Ba2Te2SeS (P1), +2.4% biaxial strain in the (001) plane, other dimensions held / GW (G0W0@r²SCAN) / calculated E_g^dir: 2.228 eV
K₂SnSe₃ (potassium tin selenide) (P1̄), biaxially strained by -1.5% in the (001) plane, cell otherwise fixed / r²SCAN+D3(BJ) / calculated E_g^dir: 2.140 eV
Na₂MgSiSe₄ (I4̄2m), in the MgAg₂SiSe₄ lattice / SCAN / calculated E_g^dir: 2.572 eV
CdZnS₂ (cadmium zinc sulfide) (Pmc2₁) / DFT-LDA / calculated E_g^dir: 1.616 eV
Ca₂AlBiO₆ (calcium aluminum bismuth oxide) (I4/m), in the Sr₂AlBiO₆ lattice / TASK / calculated E_g^dir: 2.037 eV
calcium peroxide (CaO₂) (Pna2₁) / mTASK / calculated E_g^dir: 5.506 eV
Rb4SeS5 (Cm) / DD-RSH-CAM / calculated E_g^dir: 3.354 eV
Sr₂YAgSe₄ (strontium yttrium silver selenide) (P2/m), P = 8 GPa / TASK / calculated E_g^dir: 1.925 eV
ilmenite-type magnesium metagermanate (R3̄) / HSE06 hybrid DFT / calculated E_g^dir: 6.152 eV; vs experiment: MgGeO3 (Pbca): optical gap 5.68 eV (polycrystal, 295 K, diffuse reflectance)
ZnTa2O6 (C2/m) / MS-B86bl / calculated E_g^dir: 4.297 eV; vs experiment: ZnTa2O6 (Pbcn): band gap 4.36 eV
H4NF (P63mc), at 6 GPa / mBJ / calculated E_g^dir: 11.50 eV
Al₃CuP₂Te₂ (P4̄m2) / MS2 / calculated E_g^dir: 0.805 eV